{"compound": "Zn2SnMgO4", "space_group": "Cm, No. 8", "system": "uniaxial [001] strain of +4.5%, laterally clamped", "method": "LDA", "hole effective mass (harmonic mean over directions) [m_e]": 1.462, "E(ε) − E(0) [meV atom⁻¹]": 7.619, "uniaxial stress (+ tensile, − compressive) [GPa]": 3.533}
{"compound": "Ti2HfBa3O9", "space_group": "P-3m1, No. 164", "method": "PBEsol", "E_f [eV atom⁻¹]": -3.34}
{"compound": "trigonal Te", "space_group": "P3121", "measured": "C33 71.7 GPa (trigonal, single crystal, 298 K), C44 31.8 GPa (single crystal), Poisson's ratio 0.33 (hexagonal), longitudinal speed of sound 2610 m/s, transverse speed of sound 1.41 km/s (polycrystal, 98% dense, ultrasonic pulse-echo), Debye temperature 152 K (calorimetric)", "method": "PBE", "elastic tensor component C33 [GPa]": 63.08, "elastic tensor component C44 [GPa]": 28.96, "Hill-averaged Poisson ratio": 0.214, "polycrystalline P-wave velocity [km/s]": 2.581, "speed of sound (shear waves, polycrystal) [km/s]": 1.557, "θD^el [K]": 156.6}
{"compound": "NbH", "space_group": "I4/mmm", "system": "-1.5% biaxial strain in the (001) plane", "measured": "unstrained NbH (phase not stated): density 7.6 g/cm³", "method": "r2SCAN", "a [Å]": 3.159, "unit-cell parameter c [Å]": 3.975, "mass per unit volume [g cm⁻³]": 7.860, "mean distance to the closest neighbouring atom [Å]": 1.988, "minimum distance from H to its nearest neighbors [Å]": 1.988, "maximum distance from H to its first-shell neighbors [Å]": 1.988}